Computed values

crystal, symmetry, case, functional, calculated VBM–CBM gap [eV], measured
Mg2ZnO3, "P-3m1, No. 164", "-3.6% strain along the [0001] axis, no transverse cell relaxation", BLYP, 3.17, -
CaVS3, "P4mm, No. 99", FM, SCAN, 0.00, -
SnSTe, "F-43m, No. 216", -, DFT (PBE), 0.00, -
AlB5N6, "Amm2, No. 38", -, DFT-LDA, 2.91, -
YTaO4, "P-4m2, No. 115", at a pressure of 4 GPa, HSEsol, 3.86, YTaO4 (phase not stated) at ambient pressure: optical gap 5.0 eV (luminescence excitation spectrum)
InCuS2, P3m1, on the lattice of ScCuS2, HSEsol, 1.29, "unstrained InCuS2 (chalcopyrite): band gap 1.5 eV (direct, rounded value)"
Pb2BiNbO6, "Amm2, No. 38", -, DFT (PBEsol), 1.86, -
hexagonal WSi2, -, +2.25% biaxial strain parallel to (10-10), B3LYP, 0.84, "WSi2 (hexagonal, P6222): band gap 0.4 eV (film, thermal gap from intrinsic region above 800 K, metastable phase, sheet resistivity vs temperature)"
NbW, "R-3m, No. 166", -, LDA (VWN), 0.00, -
NbZrSn2O8, "P-4m2, No. 115", -, DFT (r2SCAN), 0.00, -
C15 TaV2, -, under uniaxial strain of -1% in the [001] direction, r2SCAN+D3(BJ)+SOC, 0.00, "unstrained TaV2 (C-15, Fd-3m): band gap 0 eV (a metal, no gap)"
SrBr2, P42/mnm, -, RPBE, 4.76, -
Si2GeO6, "C2, No. 5", -, HSE06@PBE, 6.47, -
SrMg, "Pm-3m, No. 221", -, PBE+D3(BJ), 0.00, -
Nb3Mo3Al2, "Pmm2, No. 25", under uniaxial strain of +1.6% in the [100] direction, revTPSS, 0.00, -
HgPbSSe, "P3m1, No. 156", -, GW (G₀W₀@LDA), 0.58, -
Al4SnO8, C2/m, -, HSE06+D3(BJ)-ATM, 5.38, -
CdCuO2, P4/mmm, -, AM05, 0.00, -
ZrPt3Si4, Pm, -3% biaxial strain in the (001) plane, DFT (PBEsol), 0.00, -
antifluorite K2ReCl6, Fm-3m, -, DFT (PBE), 0.97, -
CoNiSe2, "P-3m1, No. 164", +1% biaxial strain parallel to (0001), WC, 0.00, -
InGa5P3As3, "Pm, No. 6", under uniaxial strain of -1.5% in the [100] direction, HSE06@PBE, 1.61, -
tetragonal ZrO2, -, under uniaxial strain of +0.8% in the [100] direction, GW (G₀W₀@LDA), 5.71, "unstrained ZrO2 (tetragonal, P42/nmc): band gap 5.8 eV"
RbF, Pm-3m, -, PBE0, 8.67, RbF (Fm-3m): optical gap 9.5 eV (lowest absorption peak)